Calculated properties

the RPA on a reaction (on r²SCAN's orbitals) gives sulvanite Cu3NbTe4 in P-43m (reaction: uptake_O2) a RPA energy released on O2 uptake of 5.87 eV per molecule.
Experiment gives NaFe4Sb12 (Im-3) an ordered moment of 0.25 μB (for Fe). r2SCAN gives NaFe4Sb12 in P2/m a highest magnetic moment on any atom of 2.50 μB, a magnetisation μ0M of 0.00 T, an absolute value of the spin polarization at EF of 0.00 % and a FM stabilisation energy against the most favourable competing order of -59 meV per magnetic atom.
r2SCAN predicts that Y5RuRh4H30 in C2/m (remark: the magnetic order is undecided) has a total magnetic moment per atom of 0.0 Bohr magnetons per atom.
r2SCAN predicts that RbAu in Pm-3m has a ΔHf of -0.3 eV atom⁻¹.
r2SCAN gives TiNiH3 in Cmcm a total magnetic moment per atom of 0.0 Bohr magnetons per atom.
r2SCAN predicts that BaSrCu2S3 in Pnma has a total magnetic moment per atom of 0.0 Bohr magnetons per atom.
HSE06 gives CsScGeI6 in F-43m a theoretical minimum direct band gap of 2.73 eV and a theoretical energy gap including spin-orbit interaction of 2.36 eV.
r2SCAN gives Ba2GaSe3 in C2 a V/N of 35 Å³/atom.